Simulation summary

HfTiWSi6 [P2] by DFT-LDA => density of states within about 0.2 eV of the Fermi energy 0.251 states/eV per atom
Co1 Mg1 O2 [R-3m], P = 8 GPa by HSE06 hybrid DFT => maximum site-projected spin moment 2.611 μB
GeSc2Se2Te2 [Imm2], +1% uniaxial strain along [010] by DFT (PBEsol) => lattice parameter a 5.589 Å, unit-cell parameter b 5.747 Å, lattice constant c 11.12 Å, crystallographic density Dx 5.356 g/cc, average nearest-neighbor distance 2.698 Å, shortest Sc–neighbor distance in the first coordination shell 2.604 Å
CsKOs4O12 [I-4m2] by DFT (PBEsol) => theoretical E_gap 0.00 eV
Nb1 O6 Pb2 Sn1 [P4/mmm] by DFT (PBEsol) => crystallographic density Dx 8.859 g/cc, average nearest-neighbor distance 2.182 Å, lattice parameter a 4.077 Å, lattice constant c 8.144 Å, mean distance between the niobium site and the 6 closest atoms 2.016 Å
Ga2 Ru1 [Fddd], with the lattice vectors of RuAl2 by r2SCAN meta-GGA => isotropic shear modulus μ (Hill approximation) 107.5 GPa, E_VRH 272.6 GPa, isotropic Poisson ratio (VRH) 0.268, speed of sound (longitudinal, polycrystalline) 5.919 km/s, shear sound speed (polycrystalline) 3.330 km/s
Hf2 S6 Zr1 [P-3m1], +1.5% axial strain in the [1-100] direction by PBE+D3(BJ) => volume per atom 21.9 A^3/atom
HfZrSn2Te8, sheet, +1.5% biaxial strain in its plane by DFT (PBEsol) => work function φ 5.09 eV
S1 Te1 W1 [P-3m1], (0001) in-plane biaxial strain of -2.25%, no out-of-plane cell relaxation by PBE0 => theoretical E_gap 1.30 eV
sodium bromide [F-43m] by GW (G₀W₀@PBE) => theoretical smallest direct gap 7.081 eV [expt.: NaBr (NaCl structure, Fm-3m): band gap 7.5 eV]
Al1 Ga1 In1 N3 [P3m1] by PET-OMAD-S+D3(BJ) (machine-learned potential) => isotropic shear modulus μ (Hill approximation) 80.07 GPa, E_VRH 207.7 GPa, second-order elastic constant C11 279.9 GPa, second-order elastic constant C12 122.4 GPa, second-order elastic constant C13 94.80 GPa, second-order elastic constant C33 353.3 GPa
Cs2 F3 Rb1 [I4/mmm] by PBE+D3(BJ) => theoretical smallest direct gap 5.396 eV
ordered MoSe0.5Te1.5 [P3m1], P = 4 GPa by PBE+D2 => theoretical smallest direct gap 0.928 eV
yttrium tantalate [C2/c] by HSE06 hybrid DFT (remark: doubtful: it includes the strain energy of another functional's geometry) => relative energy E_rel (reference: Pmn21 ordering) 60.02 meV/atom
Fe2 Ir1 Ni5 [I4/mmm], P = 8 GPa by DFT (PBE) => ΔV/V -3.492 %
Al2 C1 N1 Ti4 [P-3m1], with the lattice vectors of Zr4Al2CN by DFT (PBE) => theoretical E_gap 0.00 eV
hafnium nitride [P63/mmc] by r2SCAN meta-GGA => volume per atom 11.5 A^3/atom [expt.: HfN (Fm-3m): volume 11.53 Å³/atom (diffraction)]
ordered Ge0.5Si0.5O2 [P321], -1% axial strain in the [0001] direction by DFT (PBEsol) => lattice parameter a 5.124 Å, lattice constant c 8.887 Å, crystallographic density Dx 2.707 g/cc, average nearest-neighbor distance 1.675 Å, shortest Si–neighbor distance in the first coordination shell 1.614 Å, d_max from Si to its first coordination shell 1.629 Å
ordered Ga0.5Al0.5P [Ima2] by GFN1-xTB (tight binding) => volume per atom 21.9 A^3/atom
Mo1 Nb1 Se4 [P-6m2], -0.8% (0001) biaxial strain by GFN1-xTB (tight binding) => volume per atom 18.5 A^3/atom
rhombohedral barium titanate by DFT (PBEsol) => theoretical E_gap 2.58 eV [expt.: BaTiO3 (tetragonal perovskite): band gap 3.2 eV (approximate value)]
ordered Mg0.5Zn2.5Sb2 [P-42m], P = 4.5 GPa by DFT (PBE) => ΔV/V -8.269 %
Cs6 Sn1 Te6 Zn1 [Cm] by DFT (PBE) (remark: doubtful) => me* 0.58 m₀
ordered ZnSe0.5Te0.5 [R3m] by PET-OMat-S (machine-learned potential) => isotropic shear modulus μ (Hill approximation) 23.06 GPa, E_VRH 59.56 GPa, second-order elastic constant C11 83.88 GPa, second-order elastic constant C12 31.47 GPa, second-order elastic constant C13 26.76 GPa, second-order elastic constant C33 90.16 GPa
S3 Se1 Sn1 Ta1 [P3m1] by PBE+D3(BJ) => volume per atom 21.4 A^3/atom
Li1 Na1 Nb2 O6 [R3], +3.6% (0001) biaxial strain by DFT (PBEsol) => strain energy per atom 16.08 meV/atom, mean in-plane stress (negative in compression) 6.179 GPa
InAlSe2 [Cm], +2% uniaxial strain along [100], other dimensions held by GLLB-SC => theoretical smallest direct gap 1.945 eV
Pt1 Se4 Ti1 [P-3m1] by PBE+D3(BJ) => theoretical E_gap 0.00 eV
aluminum sulfide [Cc], with the lattice vectors of Ga2S3 by DFT (PBEsol) => theoretical smallest direct gap 2.842 eV [expt.: unstrained Al2S3 (P61): band gap 4.1 eV]
Nb1 Sn2 [Fddd], -0.5% axial strain in the [010] direction by DFT (PBE) => theoretical E_gap 0.00 eV [expt.: unstrained Nb1 Sn2 (Fddd): band gap 0 eV (a metal, no gap)]
CdVN2 [R-3m], on the lattice of MnVN2 by DFT (PBEsol) => average vF 1.874 10⁵ m/s, maximum site-projected spin moment 0.756 μB
Ni1 Si2 Zr1 [Pmn21], -1.5% (010) biaxial strain by DFT (PBEsol) => density of states within about 0.2 eV of the Fermi energy 0.284 states/eV per atom, strain energy per atom 5.317 meV/atom, mean in-plane stress (negative in compression) -4.025 GPa